## MgAl2S4 (P63mc)
DFT-HSE06 results
theoretical E_gap: 2.99 eV
lab value: MgAl2S4 (Pnma): band gap 4.33 eV (single crystal, 13 K, optical absorption)